Calculated properties

| crystal | space group | system | method | remark | result | experimental value |
|---|---|---|---|---|---|---|
| SrAgSn3 | I4mm, #107 | - | GGA-PBEsol | - | DOS within ~0.2 eV of EF 0.301 states/eV per atom | - |
| Sc3RhZn2 | P4/mmm, #123 | constrained to the Y3RhZn2 lattice | HSE06 | without LO-TO splitting | highest phonon wavenumber at q = 0 (without LO–TO splitting) 205 cm⁻¹ | - |
| LaMnSi | P4/nmm, #129 | - | r2SCAN+D3(BJ)+SOC | - | DOS within ~0.2 eV of EF 0.561 states/eV per atom; largest atomic spin magnetic moment 2.474 μB; maximum absolute site-resolved orbital moment m_orb 0.004 μB | ordered moment = 3.27 μB (powder, for Mn, 1.4 K, neutron diffraction) |
| YPdSn | P-62m, #189 | constrained to the LaPdSn lattice | GGA-PBEsol | - | mean nearest-neighbor separation 2.937 Å; average nearest-neighbor distance at the 11-coordinate Y site 3.254 Å | - |
| NbW4Mo | C2/m, #12 | uniaxial [010] strain of -1.5% | r²SCAN | - | a 9.604 Å; b 4.441 Å; unit cell dimension c 5.532 Å; crystallographic density Dx 15.93 g/cm3; mean nearest-neighbor separation 2.729 Å; shortest center-to-vertex distance in the Nb coordination polyhedron 2.744 Å | - |
| Ru3ZnSiGe | I4/mmm, #139 | - | r²SCAN | - | average volume per atom 13.1 Å3/atom | - |
| Pt3Se4Te2 | P3m1, #156 | uniaxial [11-20] strain of +1.6% | rVV10 | without LO-TO splitting | highest phonon wavenumber at q = 0 (without LO–TO splitting) 195 cm⁻¹ | - |
| BaAlGaB2O7 | R3, #146 | - | SevenNet-0+D3(BJ) (machine-learned potential) | doubtful: the cell and its end members may not have kept one structure | enthalpy of mixing ΔH_mix from the R32 end members BaGa2B2O7 and BaAl2B2O7 -2.612 meV/atom | - |
| Na2AgAs | Cmcm, #63 | constrained to the Na2AgSb lattice | evGW0@r2SCAN | - | calculated minimum vertical band gap 1.179 eV | - |
| Zr3GeO8 | I-42m, #121 | +2.25% [001]/[110] shear strain | GGA-PBEsol | - | E_strained − E_unstrained 0.534 meV/atom; τ_shear 0.709 GPa | - |
| TaNbWZn | I4/mmm | - | N12 | - | polycrystalline longitudinal sound velocity 4.678 km s⁻¹; vt (polycrystal) 2.323 km s⁻¹; Debye characteristic temperature from elastic data 306.4 K | - |
| AlCoRhNi | Pmmm, #47 | - | SevenNet-0 (machine-learned potential) | without LO-TO splitting | highest phonon wavenumber at q = 0 (without LO–TO splitting) 299 cm⁻¹ | - |
| Mg3Pt2Au | P4/mmm, #123 | - | revTPSS | doubtful: it includes the strain energy of another functional's geometry | formation energy -0.69 eV atom⁻¹ | - |
| In3AlSbAs3 | Amm2, #38 | - | r²SCAN | - | average volume per atom 28.6 Å3/atom | - |
| Ni4Ag | R-3m, #166 | - | r²SCAN | - | bulk modulus B 179 GPa | - |
| SrZnSi | I41md, #109 | - | GGA-PBEsol | doubtful | ρ × λ parallel to the c axis 69.36 10⁻¹⁶ Ω m² | - |
| SrHfV2O8 | P-3m1, #164 | - | GGA-PBEsol | - | Voigt–Reuss–Hill shear modulus 26.79 GPa; E_VRH 71.88 GPa; second-order elastic constant C11 136.8 GPa; second-order elastic constant C12 71.70 GPa; second-order elastic constant C13 41.62 GPa | - |
| CuBiTe | Pmn21, #31 | - | SevenNet-0 (machine-learned potential) | doubtful: it relaxed to a cell whose proportions differ from the given one's by over 8% | Voigt–Reuss–Hill shear modulus 8.69 GPa; E_VRH 24.54 GPa; νH 0.412; polycrystalline longitudinal sound velocity 2.593 km s⁻¹; vt (polycrystal) 1.002 km s⁻¹; Debye characteristic temperature from elastic data 114.8 K | - |
| AgBiF4 | P4/mmm, #123 | - | PBEsol+D4 | - | electron effective mass 0.48 mₑ | - |
| LiVI3 | P63/mmc, #194 | - | GGA-PBEsol | not the ground state | lowest Γ-point phonon frequency excluding acoustic modes (imaginary reported as negative) -176.3 cm⁻¹ | - |
| Pb2Zn2SSe3 | R3m, #160 | - | GGA-PBEsol | - | formation energy -0.46 eV atom⁻¹ | - |
| NaLa2RbTe4 | P2/m | - | HSE06 | - | calculated E_gap 2.20 eV | - |
| Pb3Zn3Te5Se | Cm, #8 | - | rVV10 | - | crystallographic density Dx 6.165 g/cm3; mean nearest-neighbor separation 2.755 Å; a 7.502 Å; b 12.99 Å; unit cell dimension c 8.839 Å; interaxial angle β in the conventional cell 106.3 ° | - |
| Rb4ClBr3 | Pm-3m, #221 | uniaxial [110] strain of +2.4% | BEEF-vdW | - | lowest Γ-point phonon frequency excluding acoustic modes (imaginary reported as negative) 29.26 cm⁻¹ | - |
| rock-salt TiN | Fm-3m, #225 | under biaxial strain of +2% in the (111) plane | GFN1-xTB (tight binding) | - | lowest Γ-point phonon frequency excluding acoustic modes (imaginary reported as negative) 264.4 cm⁻¹ | - |
| ZrTiSe4 | P2/m, #10 | (100) plane strained biaxially by +3%, remaining dimensions unchanged | HSE06+D3(BJ) | - | E_strained − E_unstrained 18.76 meV/atom; mean in-plane stress σ∥ (positive = tensile) 4.295 GPa | - |
| CuPb2As3 | Cc, #9 | under biaxial strain of +1.5% in the (010) plane | HSE06 | - | DOS within ~0.4 eV of EF 0.131 states/eV per atom; E_strained − E_unstrained 3.910 meV/atom; mean in-plane stress σ∥ (positive = tensile) 1.510 GPa | - |
| Cs3KRb2Au3Cl3 | Cm, #8 | - | GGA-PBEsol | - | mean clamped-ion dielectric constant 3.190; isotropically averaged refractive index n(λ → ∞) 1.786 | - |
| Rb2LuScS4 | P-3m1, #164 | - | PET-MAD-S 1.6 (machine-learned potential) | - | average volume per atom 25.2 Å3/atom | - |
| Mg2YSi2 | I4/mmm, #139 | - | HSE06 | - | DOS within ~0.2 eV of EF 0.334 states/eV per atom | - |
| Pd2B | Pnnm | +2% uniaxial strain along [001] | MN15-L | - | calculated E_gap 0.00 eV | - |
| BaSrGa2Sn2 | P4mm, #99 | - | r²SCAN | - | crystallographic density Dx 5.382 g/cm3; mean nearest-neighbor separation 3.124 Å; a 4.940 Å; unit cell dimension c 7.607 Å; average nearest-neighbor distance at the 4-coordinate Sn site 2.961 Å | - |